{"compound": "α-MnS", "space_group": "Fm3̄m", "system": "external pressure of 12 GPa", "method": "GGA-PBE", "remark": "not the ground state", "volume [Å³/atom]": 14.0, "experiment": "MnS (Fm-3m) at ambient pressure: volume 17.82 Å³/atom (diffraction)"}